{"formula": "Tl₇Ag₃", "sg": "P6₃mc", "xc": "a learned potential, at 300 K with vibrations, on a structure that the potential relaxed and DFT didn't", "volume at 300 K with vibrations by a learned potential [Å³ per atom]": 24.94}
{"formula": "Ni₃LaSrAs₃O", "sg": "P4/nmm", "xc": "r2SCAN meta-GGA", "density [g/cm³]": 6.64, "energy above competing phases [meV/atom]": -1, "cohesive energy [eV/atom]": 4.77, "states at Fermi level [per eV per atom]": 0.51}
{"formula": "SnLa₆Sb", "sg": "Fm-3m", "xc": "DFT (PBE)", "calculated band gap [eV]": 0.00}
{"formula": "cesium sodium bismuth chloride (Cs₂NaBiCl₆)", "sg": "Fm-3m", "xc": "HSE06 hybrid DFT", "calculated least direct gap [eV]": 4.85}
{"formula": "RbI₂O₅F", "sg": "Pc", "xc": "DD-r²SCANH with spin-orbit coupling", "excess of the least direct gap over the band gap by DD-r2SCANH [eV]": 0.05}
{"formula": "AgSbTe2", "sg": "Fd-3m", "xc": "r²SCAN+rVV10", "formation energy [eV per atom]": -0.10, "observed": "AgSbTe2 (Fm-3m): formation enthalpy -44.5 kJ/mol (298 K, EMF)"}
{"formula": "GaAl4N5", "sg": "P3m1", "case": "temperature: 300", "xc": "Boltzmann equation in PBEsol", "mean lattice thermal conductivity at 300 K by the Boltzmann equation in PBEsol [W/(m K)]": 124.42}
{"formula": "barium cyanamide (BaCN₂)", "sg": "Pnnm", "xc": "HSE06 hybrid DFT", "calculated least direct gap [eV]": 5.24}
{"formula": "wurtzite-derived zinc titanium nitride", "xc": "r2SCAN meta-GGA", "magnetic moment [μB per atom]": 0.00}
{"formula": "thortveitite-type cadmium pyroarsenate", "xc": "r2SCAN meta-GGA", "calculated Kane energy of the transition across the least direct gap [eV]": 1.34}
{"formula": "NaPdPCl6", "sg": "P1", "xc": "r²SCAN+rVV10", "volume [Å³ per atom]": 25.6}
{"formula": "AlZnPS", "sg": "R3m", "xc": "r2SCAN meta-GGA", "magnetic moment [μB per atom]": 0.00}
{"formula": "ZnBa₂F₆", "sg": "I4/mmm", "xc": "HSE06 hybrid DFT", "electronic permittivity": 2.40, "lowest optical vibration at Γ [cm⁻¹]": 53, "highest vibration at Γ, with the longitudinal shift [cm⁻¹]": 490}
{"formula": "AlB2-type scandium diboride", "xc": "r2SCAN meta-GGA", "formation energy [eV per atom]": -0.90, "observed": "formation enthalpy -307 kJ/mol, or -1.06 eV/atom (298 K, solute-solvent drop calorimetry)"}
{"formula": "Sc2Ti2Si2H", "sg": "I4/mmm", "xc": "r²SCAN+rVV10", "formation energy [eV per atom]": -0.75}
{"formula": "MgCa₄Li₅As₅", "sg": "R3m", "xc": "a learned potential, harmonic, on a structure that the potential relaxed and DFT didn't", "lowest optical phonon at Γ (negative if imaginary) by a learned potential [cm⁻¹]": 58, "highest phonon at Γ without the LO shift by a learned potential [cm⁻¹]": 448, "lowest phonon among the waves that double the cell (negative if imaginary) by a learned potential [cm⁻¹]": -30, "most imaginary phonon (negative, or 0 if there is none) by a learned potential [cm⁻¹]": -30, "top of the phonon spectrum by a learned potential [cm⁻¹]": 476}